{"formula": "CoO2", "sg": "Pbcn", "xc": "r²SCAN+U", "net magnetic moment [μB per atom]": 0.33}
{"formula": "bismuth niobate", "sg": "#4", "experiment": "BiNbO4 (phase not stated): density = 7.297 g/cm³ (from XRD lattice parameters)", "xc": "r2SCAN", "density [g/cm³]": 5.35, "cohesive energy [eV/atom]": 5.51}
{"formula": "PtSn3O5", "sg": "#15", "xc": "r²SCAN+rVV10", "density [g/cm³]": 8.77, "energy above competing phases [meV/atom]": 56, "cohesive energy [eV/atom]": 5.07, "states at Fermi level [per eV per atom]": 0.11}
{"formula": "PbHg2F6", "sg": "#150", "xc": "derived from DFT (r²SCAN)", "band gap of the r2SCAN run from which G0W0 starts [eV]": 1.98}
{"formula": "tetragonal barium titanium oxide", "experiment": "volume = 12.81 Å³/atom (298 K, diffraction)", "xc": "r²SCANh", "volume [Å³ per atom]": 12.9}
{"formula": "Li31Mg8Mn7N28", "sg": "#1", "xc": "r²SCANh", "formation energy [eV per atom]": -0.63}
{"formula": "BaMgTaN3", "sg": "#15", "case": "NSP calculation", "xc": "r2SCAN", "formation energy [eV per atom]": -1.32}
{"formula": "SrNbWO6", "sg": "#19", "xc": "r2SCAN", "density [g/cm³]": 6.47, "energy above competing phases [meV/atom]": 40, "cohesive energy [eV/atom]": 6.53, "states at Fermi level [per eV per atom]": 0.20}
{"formula": "SrInRuO5", "sg": "#15", "xc": "r²SCAN+rVV10", "density [g/cm³]": 5.49, "energy above competing phases [meV/atom]": 58, "cohesive energy [eV/atom]": 5.12}
{"formula": "Hf5Fe2Cu", "sg": "#156", "xc": "r2SCAN", "formation energy [eV per atom]": -0.10}
{"formula": "Cd3IrO6", "sg": "#148", "xc": "HSE06", "computed least direct gap [eV]": 1.65}
{"formula": "CuMoS2", "sg": "#7", "xc": "r²SCAN+rVV10", "computed band gap [eV]": 0.00}
{"formula": "Al2SnO5", "sg": "#63", "xc": "r²SCAN+rVV10", "density [g/cm³]": 4.82, "energy above competing phases [meV/atom]": 110, "cohesive energy [eV/atom]": 5.88}
{"formula": "Cr6C", "sg": "#12", "xc": "r2SCAN", "remark": "the magnetic order is undecided", "largest atomic moment [μB]": 1.18, "magnetisation [T]": 0.08, "size of the spin polarisation at Fermi level [%]": 6}
{"formula": "In7Ge3", "sg": "#139", "xc": "r2SCAN", "net magnetic moment [μB per atom]": 0.00}
{"formula": "Ir2WTe6", "sg": "#162", "xc": "r²SCAN+rVV10", "computed band gap [eV]": 0.00}